## Sc4S5Se in C2/m, (010) surface, 3.7 Å film
hybrid DFT (HSE06) results
calculated band gap: 2.68 eV

## (001)-oriented cubic AgNi4S8 surface in No. 216, d_slab = 9.6 Å
MS-B86bl results
calculated band gap: 0.00 eV

## monoclinic MoNbS2Se2 in No. 8, atomically thin sheet, 2-layer-thick film
rVV10 results
calculated band gap: 0.00 eV

## (110)-oriented cubic InAgPtSc surface in No. 216, d_slab = 9.3 Å
hybrid DFT (HSE06) results
calculated band gap: 0.00 eV

## Pd3Ta, (10-10) surface slab, film thickness ca. 14 Å, Miller–Bravais indices {10-10} in the hexagonal parent, Ni substitution at the outermost Pd positions
HSEsol results
calculated band gap: 0.00 eV

## cubic SnCoFeTi in No. 216
DFT-LDA results
calculated band gap: 0.00 eV

## La2OS2, (010) film, about 8 Å thick (on the ordered crystal's own axes), with Se for the outermost S
DFT-LDA results
calculated band gap: 1.54 eV

## (100)-oriented triclinic BaSiTe3 surface in No. 2, d_slab = 16.9 Å
hybrid DFT (HSE06) results
calculated band gap: 1.83 eV

## In2AgAu6, (100) surface slab, ca. 9 Å thick, outermost indium exchanged for cadmium
hybrid DFT (HSE06) results
calculated band gap: 0.00 eV

## (010)-oriented monoclinic Mn2ScYCSi2 surface in No. 8, d_slab = 7.4 Å
hybrid DFT (HSE06) results
calculated band gap: 0.00 eV

## orthorhombic ordered Sc0.5In0.5N in No. 26
DFT (r2SCAN) results
calculated band gap: 2.10 eV

## PdBaS2, (110) surface slab, ~11 Å thick
WC results
calculated band gap: 0.51 eV

## (001)-oriented monoclinic ordered Si0.5Ge0.5 surface in No. 12, 13.4 Å slab, dangling bonds saturated with H
DFT-LDA results
remark: doubtful: the cell's symmetry or starting geometry may have kept it from a lower structure
calculated band gap: 0.93 eV
expt.: Si0.5Ge0.5 (alloy, amorphous): optical gap 1.45 eV (film, hydrogenated a-Si,Ge:H, about 50 at.% Ge, glow discharge, Tauc plot)

## orthorhombic IrZrSi in No. 62
HISS+SOC results
calculated band gap: 0.00 eV
expt.: band gap 0 eV (a metal, no gap)

## (100)-oriented tetragonal ordered In0.8Al0.2P0.6Sb0.4 surface in No. 119, d_slab = 4.3 Å
hybrid DFT (HSE06) results
calculated band gap: 1.54 eV

## Al5P4Sb in Cm, (010) surface, 4.0 Å film
HSE12s results
calculated band gap: 2.68 eV

## trigonal GaGeTe3 in No. 162
r²SCAN+D3(BJ) results
calculated band gap: 0.31 eV

## (0001)-oriented hexagonal CdO surface in No. 194, d_slab = 4.7 Å
WC results
calculated band gap: 0.62 eV
expt.: bulk CdO (Fm-3m): band gap 0.8 eV

## (0001)-oriented rhombohedral Al4Rh3 surface in No. 166, d_slab = 6.7 Å
SCAN+rVV10 results
calculated band gap: 0.00 eV

## orthorhombic Al6NiRhCo4 in No. 44
HISS results
calculated band gap: 0.00 eV

## ScGeO, (100) surface slab, thickness ≈ 7 Å, indices referred to the ordered cell, Bi substituted for the outermost Sc
HISS results
calculated band gap: 0.00 eV

## Hf3Mn2Fe in P4/mmm, (110) surface, 8.8 Å film
WC results
calculated band gap: 0.00 eV

## Ga3Zr5, (101) surface slab, ca. 7 Å thick, outermost gallium exchanged for aluminum
HSE12s results
calculated band gap: 0.00 eV

## rhombohedral LaHCl2 in No. 160, atomically thin sheet, 2-layer-thick film
HSE06+D3 results
calculated band gap: 5.82 eV

## (110)-oriented monoclinic Pd5Ge surface in No. 12, d_slab = 4.4 Å
HISS results
calculated band gap: 0.00 eV

## (11-20)-oriented trigonal ScYSe2 surface in No. 164, d_slab = 9.5 Å
hybrid DFT (HSE06) results
calculated band gap: 0.00 eV

## (10-10)-oriented hexagonal AlYMg surface in No. 194, d_slab = 13.1 Å
HSEsol results
calculated band gap: 0.00 eV

## rhombohedral Ti2MgC in No. 160
DFT (r2SCAN) results
calculated band gap: 0.00 eV

## (100)-oriented tetragonal Ba2As surface in No. 139, d_slab = 7.4 Å
DFT (r2SCAN) results
calculated band gap: 0.00 eV

## (10-10)-oriented rhombohedral Cu5Mg surface in No. 155, d_slab = 7.8 Å
hybrid DFT (HSE06) results
calculated band gap: 0.00 eV

## NbRh in P21/m, (010) surface, 6.8 Å film
DFT (PBEsol) results
calculated band gap: 0.00 eV
expt.: bulk NbRh (phase not stated): band gap 0 eV (a metal, no gap)

## trigonal MoNbN2 in No. 162
vdW-DF-cx results
calculated band gap: 0.00 eV